Simulation summary

crystal; symmetry; system; method; cell volume per atom [A^3/atom]; experimental value
Cs2F6FeTl; Fm-3m, no. 225; -; PBE+U; 20.6; -
S2Se3Sn5; R-3m, no. 166; uniaxially strained by -2% along [100]; DFT-PBE; 26.4; -
cobalt monosilicide; Fm-3m, no. 225; -; DFT-PBE; 12.6; -
Ag4Ni3; I4/mmm, no. 139; -; EAM (force field); 14.9; -
O6Sr2TiZr; Fm-3m, no. 225; -; DFT-PBEsol; 12.9; -
BiSbTl2; P4/mmm, no. 123; uniaxially strained by -2% along [001]; DFT (LDA); 28.5; -
lithium iron(II) phosphate; I-4, no. 82; -; PET-OMat-S (machine-learned potential); 12.6; LiFePO4 (Pnma): volume 10.41 Å³/atom (293 K, diffraction)
C2Ge2Si3Zr; Amm2, no. 38; -; DFT-PBEsol; 16.4; -
INa3O; Pm-3m, no. 221; -1.2% equibiaxial strain in (001); DFT-PBE; 20.9; -
In2PSb; R3m, no. 160; -; DFT-PBEsol; 29.6; -
Fe3Ni2; P4/mmm, no. 123; -1.2% equibiaxial strain in (001); EAM (force field); 10.5; -
Ga2AlSbAs2; P3m1; -; PET-OMAD-S (machine-learned potential); 24.8; -